First-principles data

NaSi2N3 (Cmc21), -1.6% uniaxial strain along [010] | PBEsol+D3 | calculated band gap: 4.32 eV
ZrTe2 (zirconium ditelluride), two-dimensional crystal, +0.5% uniaxial strain along the shortest lattice vector | MS2 | density of states within about 0.2 eV of the Fermi level: 0.271 states/eV per atom
K2AuGaI6 (P4/mmm) | PBE (remark: doubtful) | density of states within about 0.2 eV of the Fermi level: 0.127 states/eV per atom
CuAlCr4S8 (F-43m), -0.5% biaxial strain in the (111) plane | PBE | lattice constant a: 9.941 Å | density: 3.752 g/cm³ | mean distance to the nearest neighbour: 2.315 Å | shortest distance from S to its first shell of neighbours: 2.288 Å | longest distance from S to its first shell of neighbours: 2.448 Å | strain normal to the (111) plane: 0.382 %; vs observed: unstrained CuAlCr4S8 (F-43m): a = 9.941 Å (300 K, synchrotron powder XRD)
Li6AsO5Cl (F-43m), +2.25% (001) biaxial strain, out-of-plane dimension fixed | HSE06@PBE | calculated band gap: 5.48 eV
VNbC2 (P-6m2), at 10 GPa | r²SCAN (remark: doubtful: the cells may be in different spin or electronic states, so their differences needn't come from the stated change) | magnetic moment: 0.23 μB per atom
WTi2SnS8 (C2/m), uniaxial [001] strain of -1% | PBE | volume: 21.2 Å³ per atom
ordered Hf0.25Ti0.75Si (Pmn21), Pmn21 ordered phase, 20% dissimilar pairs | PBEsol (remark: doubtful: it includes the strain energy of another functional's geometry) | formation energy: -0.85 eV per atom
CrMnPSb (P3m1), using the CrMnPAs cell parameters | r²SCAN | density of states within about 0.2 eV of the Fermi level: 0.480 states/eV per atom | mean Fermi velocity: 3.903 10⁵ m/s | spin polarisation near the Fermi level: 16.37 % | largest spin moment on one atom: 2.458 μB
GdScTe2 (R-3m) | PBE | mean Fermi velocity: 3.041 10⁵ m/s | largest spin moment on one atom: 6.841 μB
Ga2AlInO6 (R3), at 2 GPa | PBEsol | hole mass (harmonic mean over directions): 1.661 m_e
Fe2Mn (I4/mmm) | WC (remark: doubtful) | magnetic moment: 0.68 μB per atom
HfMoO5 (Pm), under biaxial strain of +1.5% in the (001) plane | PW91 (remark: doubtful) | electron effective mass: 1.04 electron masses
TaC (P63/mmc), started as wurtzite | PBE (remark: doubtful: it includes the strain energy of another functional's geometry) | energy relative to the rocksalt structure: 177.3 meV/atom
beta-manganese dioxide (P42/mnm) | PBEsol (remark: not the ground state; doubtful) | density of states within about 0.2 eV of the Fermi level: 0.210 states/eV per atom | spin polarisation near the Fermi level: 34.55 %
δ-Ni2Al3 | EAM (force field) | volume: 15.7 Å³ per atom